{"compound": "rhombohedral BiBaO3", "space_group": "R-3, No. 148", "system": "+0.8% uniaxial strain along [0001]", "method": "PET-OMat-S (machine-learned potential)", "remark": "without LO-TO splitting", "highest phonon wavenumber at q = 0 (without LO–TO splitting) [cm^-1]": 459, "observed": "unstrained BiBaO3 (monoclinic distorted perovskite, C2/m): highest zone-centre phonon = 570 cm⁻¹ (Raman scattering)"}
{"compound": "ScBi2O4F", "space_group": "C2/m, No. 12", "method": "r2SCAN", "remark": "without LO-TO splitting", "highest phonon wavenumber at q = 0 (without LO–TO splitting) [cm^-1]": 541}
{"compound": "BaLuCuSe3", "space_group": "Cmcm", "method": "r2SCAN", "remark": "without LO-TO splitting", "highest phonon wavenumber at q = 0 (without LO–TO splitting) [cm^-1]": 191}
{"compound": "NbP", "space_group": "Pnma, No. 62", "method": "PBEsol", "remark": "without LO-TO splitting", "highest phonon wavenumber at q = 0 (without LO–TO splitting) [cm^-1]": 391, "observed": "NbP (non-centrosymmetric body-centred tetragonal (NbAs type), I41md): highest zone-centre phonon = 389.2 cm⁻¹ (single crystal, 300 K, polarized micro-Raman)"}
{"compound": "CdLa2VO6", "space_group": "R-3", "system": "on the lattice of MgLa2VO6", "method": "PET-OMat-S (machine-learned potential)", "remark": "without LO-TO splitting", "highest phonon wavenumber at q = 0 (without LO–TO splitting) [cm^-1]": 769}
{"compound": "Y2TeSeF2", "space_group": "C2/m, No. 12", "system": "+1% biaxial strain in the (010) plane, other dimensions held", "method": "PBEsol", "remark": "without LO-TO splitting", "highest phonon wavenumber at q = 0 (without LO–TO splitting) [cm^-1]": 423}
{"compound": "AlIn2NAs2", "space_group": "P3m1, No. 156", "method": "HSE06", "remark": "without LO-TO splitting", "highest phonon wavenumber at q = 0 (without LO–TO splitting) [cm^-1]": 518}
{"compound": "MoCdSrBaO6", "space_group": "F-43m, No. 216", "system": "on the lattice of BaSrZnMoO6", "method": "PBEsol", "remark": "without LO-TO splitting", "highest phonon wavenumber at q = 0 (without LO–TO splitting) [cm^-1]": 926}
{"compound": "Rh4V", "space_group": "I4/m, No. 87", "method": "PBEsol", "remark": "without LO-TO splitting", "highest phonon wavenumber at q = 0 (without LO–TO splitting) [cm^-1]": 235}
{"compound": "CdAt2", "space_group": "R-3m, No. 166", "system": "at 1 GPa", "method": "PET-MAD-S 1.6+D3(BJ) (machine-learned potential)", "remark": "without LO-TO splitting", "highest phonon wavenumber at q = 0 (without LO–TO splitting) [cm^-1]": 132}
{"compound": "PtNiTe4", "space_group": "C2/m", "method": "rVV10", "remark": "without LO-TO splitting", "highest phonon wavenumber at q = 0 (without LO–TO splitting) [cm^-1]": 201}
{"compound": "GaHgAsS", "space_group": "R3m, No. 160", "method": "LDA", "remark": "without LO-TO splitting", "highest phonon wavenumber at q = 0 (without LO–TO splitting) [cm^-1]": 327}